crystal	symmetry	system	expt.	method	remark	result
WTiMo2Se8	Pm	-	-	PBE+D3(BJ)	-	enthalpy of formation -0.62 eV atom⁻¹
Rb2PdC2	P-3m1	(0001)-plane biaxial strain: +1.5%, cell clamped out of plane	unstrained Rb2PdC2 (P-3m1): highest zone-centre phonon 1842 cm⁻¹ (powder, Raman)	DFT-PBE	without LO-TO splitting	highest optical phonon frequency at Γ 1821 1/cm
HfSiC2	P63mc	+1.5% isotropic strain within the (10-10) plane	-	DFT-PBEsol	without LO-TO splitting	highest optical phonon frequency at Γ 817 1/cm
Cs	Im-3m	-	volume 110.45 Å³/atom (5 K, diffraction)	r2SCAN+D3(BJ)+SOC	-	atomic volume 119.7 Å³ per atom